Computed values

MgGaTlSe2Te2 in C2 by HSE => calculated smallest direct gap 1.200 eV
CsRbLiInH6 in P3m1 by r²SCAN => calculated smallest direct gap 2.218 eV
ordered In0.25Al0.75N in Pm, +1% equibiaxial strain in (010) by DD-RSH-CAM => calculated smallest direct gap 3.676 eV
MgPb3Sn2Te6 in C2/m by SCAN+rVV10 => calculated smallest direct gap 0.649 eV
BeCdZn2S4 in R3m by revM06 => calculated smallest direct gap 4.400 eV
BiAsSe2Te in P21/m, under 3 GPa pressure by vdW-DF2 (remark: doubtful: the gap is so narrow that the bands may be crossed or inverted) => calculated smallest direct gap 0.191 eV
Al2BP3 in P3m1 by DD-RSH-CAM => calculated smallest direct gap 2.023 eV
BaMg2Sb2 in I4/mmm by vdW-DF2 => calculated smallest direct gap 0.854 eV
CdI2-type SiS2 in P-3m1, +2.25% strain along [11-20], no Poisson relaxation by B3LYP => calculated smallest direct gap 3.358 eV
SrCa2S3 in P-3m1, on the lattice of SrCa2Se3 by HSE => calculated smallest direct gap 4.211 eV
NaLi2As in Fm-3m by HSE => calculated smallest direct gap 2.482 eV
elpasolite Cs2NaYF6 in Fm-3m by GW (G0W0@r2SCAN) => calculated smallest direct gap 10.58 eV
ordered Ge0.5Si0.5O2 in I41md, under uniaxial strain of -1% in the [110] direction by GW (G0W0@r2SCAN) => calculated smallest direct gap 6.136 eV
AgAlTe2 in I-42d, under 4 GPa pressure by TASK => calculated smallest direct gap 2.809 eV; vs measured: AgAlTe2 (chalcopyrite, I-42d) at ambient pressure: band gap 2.27 eV (300 K)
Na2AgAsSe4 in I-4, on the lattice of Na2AgAsS4 by GGA-PBEsol => calculated smallest direct gap 0.687 eV
SrMg7O8 in P3m1 by r²SCAN => calculated smallest direct gap 3.738 eV
In3GaSe4 in R3m, +1.6% uniaxial strain along [11-20] by HSE06+D3(BJ) => calculated smallest direct gap 0.982 eV, energy relative to the unstrained cell 1.423 meV/atom, uniaxial stress, positive in tension 1.046 GPa
ordered Ba0.5Sr0.5TeO3 in R-3 by HSE => calculated smallest direct gap 5.041 eV, hole mass (harmonic mean over directions) 2.114 m_e, shear modulus (Hill average) 21.10 GPa, Young's modulus (Hill average) 54.97 GPa, elastic constant C11 99.28 GPa, elastic constant C12 39.65 GPa
wurtzite CdSe, +1.12% shear deformation between [1-100] and [0001] by HSE => calculated smallest direct gap 1.570 eV; vs measured: unstrained CdSe (α, P63mc): band gap 1.74 eV (298 K)
ordered Cs0.5K0.5ZnP in P-3m1 by RS-DDH => calculated smallest direct gap 1.461 eV
MgZn2O3 in I4/mmm, -0.8% equibiaxial strain in (001) by GGA-PBEsol => calculated smallest direct gap 2.702 eV; vs measured: MgZn2O3 (alloy, P63mc): band gap 3.99 eV (film, optical transmission)
Ca2Sn3O8 in C2/m, under uniaxial strain of +1% in the [010] direction by HSE => calculated smallest direct gap 4.538 eV
GaAl2N3 in Immm, under uniaxial strain of -1.6% in the [010] direction by MN12-SX => calculated smallest direct gap 4.590 eV; vs measured: GaAl2N3 (alloy, P63mc): band gap 4.87 eV (film, optical transmittance and reflectance)
ordered TiPtGe0.5Si0.5 in R3m by GGA-PBEsol => calculated smallest direct gap 1.195 eV